Computed values

At the r²SCAN level, antifluorite disodium telluride shows a formation energy of -1.1 eV/atom. Measurements on it find a formation enthalpy of -351.3 kJ/mol (298 K).
At the GGA-PBEsol level, B1 argentous fluoride shows a formation energy of -0.8 eV/atom. Experiment gives it a formation enthalpy of -206 kJ/mol, or -1.07 eV/atom (cubic, 298 K).
According to GGA-PBEsol, α-trimagnesium diantimonide has a formation energy of -0.4 eV/atom. Experiment gives it a formation enthalpy of -300.1 kJ/mol.
According to HSE, tungsten tetraboride (WB$_4$) (space group #194) has a formation energy of -0.2 eV/atom.
According to HSE, Ni$_2$NbSn (space group #225) has a formation energy of -0.3 eV/atom.
According to DFT-LDA, U3Si (space group I4/mcm) has a formation energy of -0.2 eV/atom. In the lab, U3Si (I4/mcm) shows a formation enthalpy of -0.271 eV per atom (at 298 K, by calorimetry).
At the B3LYP level, chalcopyrite CuGaTe2 (space group I-42d) shows a formation energy of -0.5 eV/atom. In experiments on it, the formation enthalpy is -168.2 kJ/mol.
According to r2SCAN+D4, B2 TiNi (space group Pm-3m) has a formation energy of -0.3 eV/atom. In experiments on TiNi (Pm-3m), the formation enthalpy is -67.7 kJ/mol (B2, 298.15 K, calorimetry).
At the BEEF-vdW level, gadolinium ferroborate (GdFe$_3$(BO$_3$)$_4$) (space group #155) shows a formation energy of -2.1 eV/atom.
According to GGA-PBE, marcasite-type OsAs$_2$ has a formation energy of -0.2 eV/atom.
At the B3LYP level, bismuth copper selenium oxide (BiCuOSe) (space group #129) shows a formation energy of -0.7 eV/atom.
According to HSE, chalcopyrite cadmium silicon diarsenide has a formation energy of -0.2 eV/atom. Measurements on it find a formation enthalpy of -74.5 kJ/mol.
At the HSE06+D3 level, KGaSnSe$_4$ (space group #23) shows a formation energy of -0.8 eV/atom.
According to revPBE, osmium tetraoxide (OsO$_4$) (space group #15) (remark: it relaxed far from the starting structure) has a formation energy of -1.0 eV/atom. As measured, it has a formation enthalpy of -394.1 kJ/mol (yellow, 298 K).
According to r2SCAN+rVV10, KAsSe2 (space group Cc) has a formation energy of -0.7 eV/atom.
According to vdW-DF-cx, K2ReH9 (space group P-62m) has a formation energy of -0.3 eV/atom.